Computed values

Ni (nickel) by optB86b-vdW => net magnetization 0.58 Bohr magnetons per atom [experiment: saturation moment per atom = 0.606 μB (fcc, 0 K)]
monoclinic La3 O10 Re2 (C2/m) by PBE => net magnetization 0.05 Bohr magnetons per atom
hexagonal Re1 Te4 Ti1 (P$\bar{6}$m2), at 0.5 GPa by LDA => net magnetization 0.00 Bohr magnetons per atom
hexagonal Gd1 N2 Y1 (P$\bar{6}$m2) by PBE => net magnetization 1.75 Bohr magnetons per atom
monoclinic Bi1 Co1 O6 Sc2 (Cc) by PBE+U => net magnetization 0.00 Bohr magnetons per atom
Co2Pd4Ge2Si (Pm) by r2SCAN => net magnetization 0.22 Bohr magnetons per atom
hexagonal Co1 Cu1 (P$\bar{6}$m2) by PBEsol (remark: doubtful) => net magnetization 0.84 Bohr magnetons per atom
4H-barium manganite, -1.5% (11$\bar{2}$0) biaxial strain by PBEsol (remark: not the ground state) => net magnetization 0.60 Bohr magnetons per atom
tetragonal Fe1 Ni1 (P4mm), under biaxial strain of -1.5% in the (001) plane, other dimensions fixed by PBEsol => net magnetization 1.58 Bohr magnetons per atom [experiment: unstrained Fe1 Ni1 (alloy, Fm-3m): saturation moment per atom = 1.64 μB (magnetic induction)]
ilmenite-type manganese metagermanate by PBE+U => net magnetization 0.00 Bohr magnetons per atom
MnTe (Fm-3m) by r2SCAN (remark: not the ground state) => net magnetization 2.38 Bohr magnetons per atom
BiVSe4 (P-6m2), +1.5% biaxial strain in the (0001) plane by HSE06 => net magnetization 0.19 Bohr magnetons per atom